Simulation summary

compound	symmetry	case	functional	remark	computed energy gap [eV]	experiment
CdZnS2	Cm	+1.8% shear strain between [100] and [010]	DFT-PBEsol	-	1.4	-
GeSi₃O₈	No. 12	+1% isotropic strain within the (100) plane	DFT (LDA)	-	3.7	-
anatase titanium(IV) oxide	-	-	DFT-PBE	-	2.1	band gap = 3.2 eV (anatase, bulk)
ZnSiN2	R-3m	-	WC	-	2.1	-
Sr₂PbSnO₆	No. 225	-	DFT-HSE06	-	1.4	-
B2NP	P-6m2	-	rev-vdW-DF2	-	0.4	-
Ca₃AsSb	No. 221	uniaxially strained by -2.4% along [110]	PBE+D3(BJ)	-	0.4	-
dibismuth tritelluride	-	ultrathin sheet	DFT-HSE06	-	1.5	-
Pb₂TiSnO₆	No. 87	-	DFT-HSE06	-	3.5	-
cristobalite-type BAsO4	I-4	-	DFT (LDA)	-	4.9	-
SnSi5	Imm2	at 1 GPa	DFT-PBEsol	-	0.2	-
Zn₂GeSe₃	No. 156	-	DFT-HSE06	-	1.4	-
Ge₃Si₅	No. 38	-	PBEsol0	-	1.6	-
ZnSn₃O₄	-	ultrathin sheet	DFT-PBEsol	-	2.6	-
Sb₂TeSe	No. 156	(0001)-plane biaxial strain: +2%, cell clamped out of plane	HSEsol	doubtful: the step to a band edge, which was taken from another method's bands, may not hold here	0.2	-
calcium chromate(VI)	No. 141	+1.5% isotropic strain within the (001) plane	revPBE	-	2.4	-
HfZrSe₂Te₂	No. 164	+3% isotropic strain within the (0001) plane	rSCAN	-	0.0	-
BaAl₂B₂O₇	No. 155	-	PBE0@PBE	-	7.2	optical gap = 6.19 eV
WSSe	No. 187	P-6m2 ordering, 30% unlike pairs	DFT-HSE06	-	1.3	WSSe (P3m1): optical gap = 1.9 eV (film, 1 layer, 0 K, photoluminescence)
germanium(II) fluoride	No. 62	uniaxially strained by +3% along [010], zero transverse strain	HSE06@PBE	-	5.3	-
TaAs	I41md	+0.5% biaxial strain in the (001) plane	DFT-PBEsol	-	0.0	-
WTaIrPt	No. 25	-	rSCAN	-	0.0	-
TiMo₃N₄	No. 187	(11-20)-plane biaxial strain: +3%, cell clamped out of plane	DFT-r2SCAN	-	0.0	-
Ge₃Si₃N₈	No. 5	uniaxially strained by +2.4% along [001]	DFT-PBE	-	3.0	-